Calculated properties

vdW-DF-cx predicts that TaNbO5 in #63 has a ΔE_f of -2.71 eV per atom.
PET-OMat-S (machine-learned potential) gives HfVGa4 in #47 a min. optical phonon freq. at Γ (imag. as negative) of 52.09 cm⁻¹.
DFT (PBEsol) gives Ti6SeS5 in P-6m2 (+1.5% biaxial strain in the (0001) plane) an average DOS within approximately ±0.4 eV of the Fermi level of 0.636 states/eV per atom, a strain-induced change in total energy of 4.583 meV/atom and an average in-plane stress (tensile positive) of 3.382 GPa.
DFT (PBEsol) gives Zr2FeNi3 in #166 a calculated bandgap energy of 0.00 eV.
PBE+D3(BJ) gives LiSbBr4 in #166 a ΔE_f of -0.85 eV per atom.
r2SCAN meta-GGA gives ZrCrN2 in #123 (+1.5% biaxial strain in the (001) plane) an atomic volume of 11.2 Å³ per atom.
DFT (PBEsol) gives wurtzite MgO (+3% biaxial strain in the (11-20) plane, other dimensions held) (remark: without LO-TO splitting) a maximum zone-center phonon frequency (no LO-TO splitting) of 501 cm⁻¹. Experiment gives unstrained MgO (rocksalt, Fm-3m) a highest zone-centre phonon of 396.5 cm⁻¹ (single crystal, 295 K, infrared reflectance).
PET-OMat-S (machine-learned potential) predicts that RuCoPtAl3 in #99 has a min. optical phonon freq. at Γ (imag. as negative) of 93.43 cm⁻¹.
DFT (PBE) gives rocksalt ZrN in #225 (remark: without LO-TO splitting) a maximum zone-center phonon frequency (no LO-TO splitting) of 480 cm⁻¹.
HSE06 hybrid DFT predicts that ScGaAl2N4 in #111 (at 15 GPa) has a calculated direct gap E_g,dir of 4.941 eV.
DFT (PBEsol) gives AgCu2Au in #156 (+2.4% biaxial strain in the (10-10) plane, other dimensions held) a mean nearest-neighbour distance of 2.629 Å, a distance from silver to the closest atom in its first coordination shell of 2.743 Å and a largest Ag–ligand distance in the first coordination shell of 3.019 Å.
HSE06 hybrid DFT gives InGaPAs in #115 a calculated bandgap energy of 1.00 eV.
PET-OMat-S (machine-learned potential) predicts that Ru2CoPd in #123 has a ΔE_f of 0.22 eV per atom.
DFT (PBEsol) gives SrSbBr in #43 (on the lattice of BaSbBr) a mean nearest-neighbour distance of 3.070 Å and an average distance from the Sr site to its 8 nearest neighbors of 3.479 Å.
DFT (PBE) predicts that MgZnF4 in #65 has an average high-frequency dielectric constant of 2.218.
DFT-LDA predicts that In3GaTe2Se2 in #156 (+0.8% biaxial strain in the (0001) plane) has an atomic volume of 30.4 Å³ per atom.
PW91 gives CrMoN2 in #164 an average DOS within approximately ±0.2 eV of the Fermi level of 0.654 states/eV per atom and an average band velocity magnitude at E_F of 4.487 10⁵ m/s.
DFT (PBEsol) predicts that MgHg2Se3 in Immm has an average DOS within approximately ±0.2 eV of the Fermi level of 0.344 states/eV per atom.
PET-OMat-S (machine-learned potential) gives AuCu2Sn in #59 a ΔE_f of -0.04 eV per atom.
PET-OMAD-S (machine-learned potential) gives BeGeBi2 in #156 a min. optical phonon freq. at Γ (imag. as negative) of 29.94 cm⁻¹.
r2SCAN meta-GGA predicts that ZrNbMo2N4 in #10 has a ΔE_f of -0.88 eV per atom.
r2SCAN meta-GGA predicts that SnGeO4 in #65 has a calculated direct gap E_g,dir of 1.255 eV.
MACE-MPA-0 (machine-learned potential) gives Al4Te2SeS in #6 a Hill-averaged shear modulus G_H of 14.97 GPa, a Hill Young's modulus E_H of 38.73 GPa, a Poisson's ratio (Voigt–Reuss–Hill average) of 0.293, a polycrystalline longitudinal sound velocity of 3.893 km/s, a speed of sound (shear waves, polycrystal) of 2.105 km/s and an elastic-constant Debye temperature T_D of 227.3 K.
DFT-LDA predicts that a two-dimensional structure of GeO has a maximum zone-centre phonon frequency ω_max of the modelled cell of 602.6 cm⁻¹.
r2SCAN meta-GGA gives a two-dimensional structure of HfSeTe (+3% biaxial strain in its plane) (remark: doubtful) an ionisation energy of 5.29 eV.
WC gives Pb3HfNb2O9 in Cmmm an average DOS within approximately ±0.4 eV of the Fermi level of 0.304 states/eV per atom.
DFT-LDA predicts that Ba2ScGaO4F2 in #139 (-1% biaxial strain in the (110) plane) (remark: doubtful) has a hole effective mass (harmonic mean over directions) of 1.081 m_0.
r2SCAN meta-GGA gives alpha-V2O5 an electron effective mass m* of 2.76 m_0.
MACE-MPA-0 (machine-learned potential) predicts that TiRu3O8 in #12 (-1% uniaxial strain along [001]) has an atomic volume of 10.9 Å³ per atom.
DFT-LDA predicts that Cs3IBr2 in #187 has a hole effective mass (harmonic mean over directions) of 1.998 m_0, a Hill-averaged shear modulus G_H of 5.01 GPa, a Hill Young's modulus E_H of 13.59 GPa, an elastic tensor component C11 of 17.66 GPa and an elastic tensor component C12 of 14.03 GPa.
DFT (PBE) gives TiVSi2 in R-3m a calculated bandgap energy of 0.00 eV.
DFT (PBEsol) predicts that defect chalcopyrite CdGa2S4 has a lattice parameter a of 5.519 Å, a cell length c of 10.19 Å, a mass density of 4.065 g/cm³ and a mean nearest-neighbour distance of 2.319 Å. Measurements on CdGa2S4 (I-4) find a = 5.56 Å (defect chalcopyrite, 298 K) and a density of 4.03 g/cm³ (defect chalcopyrite).